epsilon-Ti₂N
functional: PBE
electronic density of states near the Fermi level (within about 0.4 eV): 0.526 states/eV per atom

PbCdSe₂ [R-3m], (11-20) surface plane, 4.2 Å thick
functional: PBEsol
conduction band minimum below the vacuum level: 3.52 eV

Zn₅S₄Se [Imm2]
functional: PBEsol
mean atomic volume: 19.8 Å³/atom

MgSiO₃ [C2/m], (0 0 1) surface plane, 16.7 Å thick
functional: PBE
surface energy per unit area: 1.45 J m⁻²

MgCdZn₂S₄ [Cm]
functional: HSE06
calculated minimum direct energy gap: 3.148 eV

α-Zr [P6₃/mmc], (0001) surface plane, 7.8 Å thick
functional: r2SCAN
electronic density of states near the Fermi level (within about 0.2 eV): 1.738 states/eV per atom

1T-SnSe₂ [P-3m1]
functional: HSEsol
calculated band-gap energy: 0.86 eV
measured: band gap = 1.03 eV (CdI2 type, single crystal, 77 K, indirect, forbidden transitions, phonon energy ignored, optical absorption edge)

CsCl-type CsBr
functional: PBEsol
static relative permittivity: 8.0
measured: static permittivity = 6.5 (298 K, at 2 MHz)

Ru4RhCoAl6 [P4mm]
functional: MACE-MPA-0 (machine-learned potential)
bulk modulus B_0: 199 GPa

In₂GaAlSb₃As [Cm]
functional: PBE
mean Sb–neighbor distance (4 nearest neighbors): 2.776 angstrom
mean As–neighbor distance (4 nearest neighbors): 2.633 angstrom

CoB [Pnma]
functional: SevenNet-0 (machine-learned potential)
mean atomic volume: 7.7 Å³/atom
measured: volume = 7.86 Å³/atom (diffraction)

HfMoCN [P3m1], (11-20) surface plane, 9.0 Å thick
functional: MACE-MPA-0 (machine-learned potential)
surface energy per unit area: 2.06 J m⁻²

OsFe₃B₄ [Pm]
functional: PBE
formation energy from the elements: -0.26 eV per atom

LiCoO₂ [P6₃mc], (11-20) surface plane, 7.1 Å thick
functional: revTPSS
remark: doubtful: it includes the strain energy of another functional's geometry
surface energy per unit area: 2.33 J m⁻²

chalcopyrite CuInSe2 [I-42d]
functional: r2SCAN
a-axis length: 5.804 angstrom
cell parameter along the c axis: 11.67 angstrom
measured: a = 5.789, c = 11.612 Å (chalcopyrite, 298 K)

rhombohedral NiS, (11-20) surface plane, 18.8 Å thick
functional: PBE
surface energy per unit area: 0.69 J m⁻²